compound  symmetry  system  theory  result  measured
BaCe(O$_{2}$)$_{3}$  Pm-3, #200  -  r²SCAN  formation energy -2.16 eV atom⁻¹  -
Ag$_{4}$Hg$_{4}$V$_{3}$O$_{12}$(AsO$_{4}$)  Pm, #6  -  r²SCAN  incompressibility 46 GPa  -
Co2Ni3  P4132  -  r²SCAN  computed energy band gap 0.00 eV  -
Eu$_{6}$ClF$_{13}$  P2$_{1}$/m, #11  -  r²SCAN  formation energy -4.09 eV atom⁻¹  -
KMg$_{2}$V$_{4}$Si$_{8}$O$_{24}$  P2, #3  -  r²SCAN  mean atomic volume 12.3 Å³/atom  -
CaSnN₂  #194  -  an estimate of Ce³⁺'s light (r²SCAN+U ΔSCF and a learned potential's force constants, scaled to measurement)  predicted energy of the 5d–4f luminescence of Ce³⁺ 1.77 eV  -
CaY$_{2}$O$_{4}$  Pnma, #62  -  HSE  computed smallest valence-to-conduction band separation at the same k-point 5.32 eV; computed E$_{gap}$ with SO coupling 5.31 eV  -
Ag$_{2}$CdGeSe$_{4}$  Pc, #7  -  HSE  computed smallest valence-to-conduction band separation at the same k-point 1.27 eV  -
alpha-quartz beryllium fluoride  P3$_{1}$21, #152  -  r²SCAN+rVV10  volumetric mass density 2.49 g/cm³; energy above the lowest-energy combination of other phases -1910 meV atom⁻¹; E$_{coh}$ per atom 5.41 eV atom⁻¹  BeF2 (amorphous): density = 1.986 g/cm³ (298 K); BeF2 (phase not stated): cohesive energy = 5.195 eV per atom (experimental atomization energy per formula unit)
Ba$_{6}$Bi$_{3}$O$_{2}$  I4/mmm, #139  $\mathrm{Va_{Ba}}^{0}$  r²SCAN+rVV10  ΔM$_{tot}$ per vacancy 0.00 μB  -
K$_{3}$Sc$_{4}$Te$_{8}$  R-3m, #166  -  r²SCAN+rVV10  formation energy -1.38 eV atom⁻¹  -
K$_{3}$BeF$_{5}$  I4/mcm, #140  -  GGA-PBEsol  volumetric mass density 2.72 g/cm³  -
spinel AlV$_{2}$O$_{4}$  Fd-3m, #227  (100) facet  r²SCAN  work function 4.13 eV  -
Nb3SeS4  P3m1  -  r²SCAN+rVV10  formation energy -1.20 eV atom⁻¹  -
YNi2Zn3  P6/mmm  -  r²SCAN  mean atomic volume 15.1 Å³/atom  -
MgCo$_{2}$Al$_{6}$O$_{12}$  I4$_{1}$/amd, #141  -  r²SCAN+U  incompressibility 208 GPa  -
wurtzite beryllium telluride  -  -  r²SCAN+rVV10  average electron effective mass 0.36 m_0  -
Ga$_{7}$Ge$_{9}$Te$_{8}$  R3m, #160  (0001) facet  LDA  surface energy γ 0.09 J/m²  -
Li$_{4}$WO$_{5}$  P-1, #2  (10-1) facet  r²SCAN  surface energy γ 0.70 J/m²  -
Ga$_{2}$O$_{3}$ (gallia)  R-3m, #166  treated as non-magnetic  r²SCAN+rVV10  formation energy -1.98 eV atom⁻¹  Ga2O3 (C2/m): formation enthalpy = -259.9 kcal/mol (298 K)
MoO$_{3}$ (molybdic oxide)  R3, #146  -  r²SCAN+U  incompressibility 75 GPa  -
CaMo3S4  P-1  -  r²SCAN  volumetric mass density 4.67 g/cm³; energy above the lowest-energy combination of other phases 28 meV atom⁻¹; E$_{coh}$ per atom 5.00 eV atom⁻¹  -
Cs$_{6}$Li$_{5}$AlAs$_{2}$Te$_{2}$S$_{2}$  Pccm, #49  -  r²SCAN+rVV10  formation energy -1.14 eV atom⁻¹  -
KHf$_{8}$B$_{18}$  P6/mmm, #191  -  r²SCAN  formation energy -0.91 eV atom⁻¹  -